DFT (r2SCAN) predicts that WMoB4 (Pmmn) has an average volume per atom of 10 A^3/atom.

DFT (r2SCAN) predicts that scandium monoselenide (P-6m2) has an average volume per atom of 21 A^3/atom. When ScSe (Fm-3m) is measured, the volume is 20.09 Å³/atom (diffraction).

hybrid DFT (HSE06) gives TiGe7O16 (Fmmm) an average volume per atom of 9 A^3/atom.

r2SCAN+rVV10 gives YBi2O4Cl (P4/mmm) an average volume per atom of 16 A^3/atom. Measurements on it find a volume of 16.46 Å³/atom (diffraction).

r2SCANh gives BaHgSnP2 (Cc) an average volume per atom of 27 A^3/atom.

vdW-DF-cx predicts that ScAsS3 (R-3) has an average volume per atom of 21 A^3/atom.

DFT (PBEsol) predicts that HfPt3Cu2Be12 (Imm2) has an average volume per atom of 10 A^3/atom.

r2SCAN+rVV10 gives Tl5SrTiVS8 (P2_12_12) an average volume per atom of 26 A^3/atom.

DFT (r2SCAN) predicts that Ti2TaSb (P4_2/mmc) has an average volume per atom of 18 A^3/atom.

r2SCAN+rVV10 predicts that CsGa3Se5 (P21/c) (no spin) has an average volume per atom of 30 A^3/atom.

rev-vdW-DF2 predicts that Pd2B (R-3m) has an average volume per atom of 13 A^3/atom. In experiments on Pd2B (Pnnm), the volume is 12.47 Å³/atom (diffraction).

r2SCAN+rVV10 gives K2AgAu (Cmcm) an average volume per atom of 29 A^3/atom.

r2SCAN+rVV10 predicts that TlAs2O6 (P-31m) has an average volume per atom of 12 A^3/atom.

hybrid DFT (HSE06) predicts that Cs2I4O11 (P21) has an average volume per atom of 20 A^3/atom. Experimentally, Cs2I4O11 (P21/c) has a volume of 19.29 Å³/atom (293 K, diffraction).

DFT (r2SCAN) predicts that Pb2LaAl3O8 (Pn-3m) has an average volume per atom of 16 A^3/atom.

DFT (r2SCAN) predicts that Ba2SrAl6Si2O16 (C2) has an average volume per atom of 15 A^3/atom.